| Compound | Symmetry | System | Functional | Remark | Result | lab value |
|---|---|---|---|---|---|---|
| Sn6Ge3Si5 | Cm | Sb substituting for Sn (site 2 of 6), 16.7% Sb | PBE+D3(BJ)+SOC | - | density of states within about 0.4 eV of the Fermi level 0.245 states/eV per atom | - |
| GdFe3 | R-3m | - | GGA-PBEsol | - | formation energy 0.00 eV/atom | formation enthalpy = -37.2 kJ/mol (298 K, solution calorimetry in molten Al) |
| VMn7CN | #123 | - | MACE-MPA-0 (machine-learned potential) | - | shear modulus (Hill average) 83.28 GPa; Young's modulus (Hill average) 207.1 GPa; elastic constant C11 238.0 GPa; elastic constant C12 99.86 GPa; elastic constant C13 61.66 GPa; elastic constant C33 288.9 GPa | - |
| W4SeTe7 | #156 | neutral tellurium-site vacancy (site 6 of 7), 36-atom cell, from the pure elements | rVV10 | - | formation energy 2.46 eV | - |
| Cu(111) surface | #225 | 8.4 Å film | PW91 | - | work function 4.79 eV | work function = 4.9 eV (single crystal, (111) face, photoemission) |
| ZnSiCS | #160 | isolated sheet, 5 layers | vdW-DF-C09 | doubtful | work function 3.79 eV | - |
| cubic AlSb(110) surface | - | 13.2 Å film | GGA-PBE | - | electron affinity 4.12 eV | electron affinity = 3.65 eV (single crystal, (110) face, photoelectric threshold minus gap) |
| MgZnSn2O6 | R3 | - | DFT-LDA | - | electron effective mass 0.22 m_e | - |
| WMoNi4(100) surface | #12 | 7.6 Å film | GGA-PBEsol | - | density of states within about 0.2 eV of the Fermi level 1.123 states/eV per atom | - |
| SiO2(100) surface | #141 | 3.5 Å film | GGA-PBEsol | - | electron affinity 3.13 eV | SiO2 (amorphous): electron affinity = 0.9 eV (298 K) |
| Sn4Se3S5 | Cm | sheet, 1 layer | PET-OMat-S+D3(BJ) (machine-learned potential) | - | formation energy -0.40 eV/atom | - |
| CoCuSn2 | #164 | - | GGA-PBEsol | - | lattice constant a 3.974 Å; lattice constant c 5.053 Å; density 8.646 g/cm³; mean distance to the nearest neighbour 2.548 Å; shortest distance between two atoms 2.526 Å | - |
| Ti2NbCN2 | P3m1 | neutral Ti vacancy (next to 6 N), 24-atom cell, from the pure elements | GGA-PBE | - | formation energy 3.44 eV | - |
| Hg2Zn3S4Se | #160 | - | PET-OMAD-S (machine-learned potential) | - | lowest optical phonon at the zone centre (negative if imaginary) 22.59 cm⁻¹ | - |
| LiAg2(0001) surface | #164 | 6.8 Å film | GGA-PBE | - | work function 4.17 eV | - |
| In3Al2P3As2 | Cm | - | GGA-PBE | - | hole mass (harmonic mean over directions) 0.167 m_e | - |